Ni21Cr2B6 (space group Fm-3m) | GGA-PBE | lattice parameter a: 10.44 Å
N3Cl (space group Cmc2_1), at p = 4 GPa | HSE06+D3 | lattice parameter a: 5.313 Å | cell length b: 11.21 Å | c: 3.856 Å | crystallographic density Dx: 2.240 g/cm3 | mean nearest-neighbor separation: 1.301 Å
Cu3BiTe4 (space group P-43m) | r²SCAN | lattice parameter a: 6.122 Å | crystallographic density Dx: 6.584 g/cm3 | mean nearest-neighbor separation: 2.617 Å
AlPd2Nb (space group P4/mmm) | r²SCAN | lattice parameter a: 2.867 Å | c: 7.343 Å | crystallographic density Dx: 9.154 g/cm3 | mean nearest-neighbor separation: 2.656 Å
Ti3ZrBi2P2 (space group P-6m2), at 5 GPa | r²SCAN | lattice parameter a: 3.672 Å | c: 25.77 Å | crystallographic density Dx: 7.889 g/cm3 | mean nearest-neighbor separation: 2.563 Å | shortest center-to-vertex distance in the Bi coordination polyhedron: 2.866 Å | d_max from Bi to its first coordination shell: 2.979 Å
GaAlLi2K4P4 (space group I222), (001) in-plane biaxial strain of +1.5% | HSE | lattice parameter a: 6.219 Å | cell length b: 6.221 Å | c: 14.60 Å | crystallographic density Dx: 2.299 g/cm3 | mean nearest-neighbor separation: 2.751 Å | shortest center-to-vertex distance in the Ga coordination polyhedron: 2.446 Å
CuC2N3 (space group Pnma), (001) in-plane biaxial strain of -2% | r²SCAN | lattice parameter a: 15.05 Å | cell length b: 3.409 Å | c: 6.243 Å | crystallographic density Dx: 2.687 g/cm3 | mean nearest-neighbor separation: 1.295 Å | shortest center-to-vertex distance in the Cu coordination polyhedron: 1.801 Å
Sc2O3 (space group Pbca) | HSE | lattice parameter a: 5.326 Å | cell length b: 5.551 Å | c: 15.46 Å | crystallographic density Dx: 4.008 g/cm3 | mean nearest-neighbor separation: 2.060 Å | minimum nearest-neighbour distance for Sc: 2.048 Å; vs experiment: Sc2O3 (Ia-3): density 3.9 g/cm³
ReCoO4 (space group Cmmm) | r²SCAN | lattice parameter a: 6.279 Å | cell length b: 6.558 Å | c: 2.841 Å | crystallographic density Dx: 8.776 g/cm3 | mean nearest-neighbor separation: 1.884 Å; vs experiment: a = 6.516, b = 6.742, c = 2.892 Å (on the paper's own axes)
C4H4GaI3N2 (space group P-1) | r2SCAN+D3(BJ) | lattice parameter a: 7.195 Å | cell length b: 9.364 Å | c: 9.439 Å | crystallographic density Dx: 3.229 g/cm3 | mean nearest-neighbor separation: 1.495 Å | shortest center-to-vertex distance in the H coordination polyhedron: 1.082 Å; vs experiment: a = 7.149, b = 9.399, c = 9.517 Å (single crystal, 123 K, single-crystal X-ray diffraction, on the paper's own axes)
Ga2AlN2P (space group P63mc), -1.5% uniaxial strain along [1-100] | r2SCAN+rVV10 | lattice parameter a: 3.349 Å | c: 16.85 Å | crystallographic density Dx: 4.527 g/cm3 | mean nearest-neighbor separation: 1.982 Å | shortest center-to-vertex distance in the Ga coordination polyhedron: 1.944 Å | d_max from Ga to its first coordination shell: 2.038 Å
GaIn3P4 (space group R-3m) | r²SCAN | lattice parameter a: 3.819 Å | c: 37.50 Å | crystallographic density Dx: 5.658 g/cm3 | mean nearest-neighbor separation: 2.683 Å | shortest center-to-vertex distance in the Ga coordination polyhedron: 2.606 Å | d_max from Ga to its first coordination shell: 2.606 Å
cubic Laves phase Co2Y (space group Fd-3m), (111) in-plane biaxial strain of +0.8% | GGA-PBEsol | lattice parameter a: 7.060 Å | crystallographic density Dx: 7.808 g/cm3 | mean nearest-neighbor separation: 2.621 Å | shortest center-to-vertex distance in the Co coordination polyhedron: 2.482 Å | d_max from Co to its first coordination shell: 2.510 Å | out-of-plane strain ε⊥ for the (111) orientation: -0.871 %; vs experiment: unstrained Co2Y (Fd-3m): a = 7.231 Å
MoNbS4, atomically thin sheet | r²SCAN | lattice parameter a: 3.278 Å | cell length b: 5.689 Å | mean nearest-neighbor separation: 2.425 Å | separation of the outermost nuclei along the surface normal: 3.106 Å | shortest center-to-vertex distance in the S coordination polyhedron: 2.417 Å | d_max from S to its first coordination shell: 2.476 Å
Cd2PbSe3 (space group C2/c) | r²SCAN | lattice parameter a: 7.154 Å | cell length b: 12.47 Å | c: 7.132 Å | crystallographic density Dx: 7.378 g/cm3 | mean nearest-neighbor separation: 2.835 Å | angle β between the conventional lattice vectors a and c: 108.9 deg
Cd2AgCe (space group Fm-3m) | GGA-PBEsol | lattice parameter a: 7.073 Å | crystallographic density Dx: 8.876 g/cm3 | mean nearest-neighbor separation: 3.063 Å
Ti3Sr2BaO9 (space group P-3m1), (0001) in-plane biaxial strain of +2.4% | r²SCAN | lattice parameter a: 5.711 Å | c: 6.735 Å | crystallographic density Dx: 5.239 g/cm3 | mean nearest-neighbor separation: 2.148 Å | shortest center-to-vertex distance in the Ba coordination polyhedron: 2.814 Å | d_max from Ba to its first coordination shell: 2.855 Å
CdAuKSe2 (space group P2/c) | r²SCAN | lattice parameter a: 7.223 Å | cell length b: 5.598 Å | c: 7.392 Å | crystallographic density Dx: 5.825 g/cm3 | mean nearest-neighbor separation: 2.666 Å | angle β between the conventional lattice vectors a and c: 105.0 deg
Sn3Rh7 (space group C2/m), +1.5% [010] uniaxial strain | r²SCAN | lattice parameter a: 14.21 Å | cell length b: 4.108 Å | c: 5.549 Å | crystallographic density Dx: 11.48 g/cm3 | mean nearest-neighbor separation: 2.696 Å | shortest center-to-vertex distance in the Sn coordination polyhedron: 2.623 Å
W2O5 (space group C2/c), (001) in-plane biaxial strain of -1% | r²SCAN | lattice parameter a: 12.61 Å | cell length b: 4.793 Å | c: 5.482 Å | crystallographic density Dx: 9.167 g/cm3 | mean nearest-neighbor separation: 1.884 Å | shortest center-to-vertex distance in the W coordination polyhedron: 1.849 Å
In3Al2As2Sb3 (space group R3m) | r²SCAN | lattice parameter a: 4.384 Å | c: 54.21 Å | crystallographic density Dx: 5.043 g/cm3 | mean nearest-neighbor separation: 2.662 Å | shortest center-to-vertex distance in the Sb coordination polyhedron: 2.662 Å | d_max from Sb to its first coordination shell: 2.807 Å
Co2Cu3Al4 (space group Pmmm) | GGA-PBEsol | lattice parameter a: 3.988 Å | cell length b: 4.061 Å | c: 8.124 Å | crystallographic density Dx: 5.255 g/cm3 | mean nearest-neighbor separation: 2.409 Å
Fe7CoB4 (space group Amm2), at p = 6 GPa | GGA-PBEsol | lattice parameter a: 6.979 Å | cell length b: 4.114 Å | c: 7.011 Å | crystallographic density Dx: 8.135 g/cm3 | mean nearest-neighbor separation: 2.088 Å | shortest center-to-vertex distance in the Fe coordination polyhedron: 2.111 Å
C9H6CrO3 (space group P21/m), at 3 GPa | HSE06+D3 | lattice parameter a: 5.682 Å | cell length b: 10.37 Å | c: 6.205 Å | crystallographic density Dx: 1.965 g/cm3 | mean nearest-neighbor separation: 1.141 Å | shortest center-to-vertex distance in the C coordination polyhedron: 1.075 Å; vs experiment: C9H6CrO3 (P21/m): a = 6.023, b = 10.94, c = 6.517 Å (single crystal, 100 K, single-crystal X-ray diffraction, on the paper's own axes)
C6H6INO (space group P2_1) | HSE06+D3 | lattice parameter a: 4.205 Å | cell length b: 8.991 Å | c: 9.301 Å | crystallographic density Dx: 2.220 g/cm3 | mean nearest-neighbor separation: 1.192 Å | angle β between the conventional lattice vectors a and c: 88.69 deg
GaOsO4 (space group P2_1/c), (100) in-plane biaxial strain of -1% | r²SCAN | lattice parameter a: 5.490 Å | cell length b: 4.467 Å | c: 5.422 Å | crystallographic density Dx: 8.687 g/cm3 | mean nearest-neighbor separation: 1.931 Å | shortest center-to-vertex distance in the Os coordination polyhedron: 1.908 Å
CSe (space group Pnma), at p = 0.5 GPa | HSE06+D3 | lattice parameter a: 8.191 Å | cell length b: 6.729 Å | c: 4.213 Å | crystallographic density Dx: 2.602 g/cm3 | mean nearest-neighbor separation: 1.659 Å | Se-site bond distance averaged over the first neighbor shell: 1.659 Å
In5N2Sb3 (space group Imm2) | r²SCAN | lattice parameter a: 3.484 Å | cell length b: 24.53 Å | c: 5.523 Å | crystallographic density Dx: 6.807 g/cm3 | mean nearest-neighbor separation: 2.483 Å | shortest center-to-vertex distance in the N coordination polyhedron: 2.132 Å
CdPbF4 (space group P4/mmm), at p = 20 GPa | HSE | lattice parameter a: 3.757 Å | c: 5.549 Å | crystallographic density Dx: 8.389 g/cm3 | mean nearest-neighbor separation: 2.290 Å | shortest center-to-vertex distance in the F coordination polyhedron: 2.267 Å | d_max from F to its first coordination shell: 2.656 Å
PtPdLa2Ge2N2 (space group P-4m2), +1.6% [110] uniaxial strain | r²SCAN | lattice parameter a: 4.028 Å | c: 8.740 Å | crystallographic density Dx: 8.812 g/cm3 | mean nearest-neighbor separation: 2.150 Å | shortest center-to-vertex distance in the Ge coordination polyhedron: 1.885 Å | d_max from Ge to its first coordination shell: 1.885 Å
CoNbSe2 (space group P-4m2), (001) in-plane biaxial strain of +3.6% | rVV10 | lattice parameter a: 3.917 Å | c: 5.841 Å | crystallographic density Dx: 5.740 g/cm3 | mean nearest-neighbor separation: 2.549 Å | shortest center-to-vertex distance in the Se coordination polyhedron: 2.549 Å | d_max from Se to its first coordination shell: 2.549 Å
Nb3WS7Te (space group Pm), at p = 3 GPa | r2SCAN+rVV10 | lattice parameter a: 5.732 Å | cell length b: 3.314 Å | c: 12.13 Å | crystallographic density Dx: 5.873 g/cm3 | mean nearest-neighbor separation: 2.457 Å | shortest center-to-vertex distance in the S coordination polyhedron: 2.392 Å